DFT results

Compound, Space group, Functional, Remark, Result, experiment
Fm-3m PbF2(111) on C2/m As2Te3(001), -, r2SCAN+rVV10 with HSE06 band edges, -, valence offset (film less substrate) -2.57 eV; conduction offset (film less substrate) 2.20 eV, -
epsilon-tantalum nitride, "P-62m, hexagonal", r2SCAN, -, volume 11.4 Å³/atom, volume = 11.34 Å³/atom (diffraction)
LiCuMg₃S₄, "R3m, rhombohedral", r2SCAN, -, formation energy -1.38 eV/atom, -
"Fm-3m ZrN(100) on F-43m ZnS(100), fit 2", -, r2SCAN+rVV10 with HSE06 band edges, this method failed a lab check: a barrier's change between two metals on one substrate, electron barrier 0.0739 eV; hole barrier 3.33 eV, -